compound, symmetry, observed, theory, remark, volume [Å³ per atom]
Fe2Si8As3P5, P1, -, PET-OMat-S (machine-learned potential), -, 17
CaPb3O2Po2, Imma, -, r²SCAN, -, 27
A15 Nb3Bi, -, -, PET-MAD-S 1.6 (machine-learned potential), -, 19
CaZrP, P4/nmm, -, PET-OMat-S (machine-learned potential), -, 22
Rb2KTa3O9, P3m1, -, r²SCAN, -, 13
ScIBr, P21/m, -, rVV10, -, 30
Ca4GeTe2S3, C2, -, TPSS, -, 27
SrCa2As2P, Amm2, -, r²SCAN, -, 27
LaAuAlGa5, P4mm, -, PET-OMAD-S (machine-learned potential), -, 20
Sr2Zn3Al, P-6m2, -, r²SCAN, -, 26
MgBeSe2, Cm, -, PET-MAD-S 1.6+D3(BJ) (machine-learned potential), -, 21
Tl4InBr5, I4/m, -, PET-MAD-S 1.6 (machine-learned potential), -, 37
Au2GaSn2, Cmc21, -, PET-OMat-S (machine-learned potential), -, 25
Zr8Zn4InGa3, Immm, -, GGA-PBEsol, -, 18
MgPdAg4Au2, Fmmm, -, GGA-PBEsol, -, 16
ordered Ba0.5Sr0.5Ca2P2, C2/m, -, DFT-LDA, -, 28
KBiSe2, R3m, "KBiSe2 (R-3m): volume 30.22 Å³/atom (298 K, diffraction)", HSE, -, 31
ZrMoTiSe3Te3, Cm, -, r2SCAN+rVV10, -, 25
ZnCd5O6, P31m, -, r²SCAN, -, 15
HfTi2N2, Immm, -, r²SCAN, -, 12
ScTiSi, P4/nmm, -, optPBE-vdW, -, 18
Mg4Hf4CuAg3Zn4, P-43m, -, r²SCAN, -, 17
TaTi3Si4, Cmc21, -, HSE, -, 15
Nb4RhPt3, P4/mmm, -, r²SCAN, -, 16
CsSrSb, P4/nmm, -, PET-OMAD-S (machine-learned potential), -, 46
Sb2ScAlO6, R3m, -, SevenNet-l3i5+D3(BJ) (machine-learned potential), -, 13
CuClI, C2/m, -, r2SCAN+D3(BJ), -, 26
CuAlSe2 (copper aluminum diselenide), C2, CuAlSe2 (I-42d): volume 21.54 Å³/atom (diffraction), optB88-vdW, -, 22
ordered In0.6Ga0.4P, Imm2, -, HSE, -, 23
MgNi3, P63/mmc, -, EAM (force field), doubtful: it relaxed to a cell whose proportions differ from the given one's by over 8%, 15
Y3IrCu2Al3, P-62m, -, OFR2, -, 19
Hf2SnS5Se, Cm, -, HSE06+D3, -, 24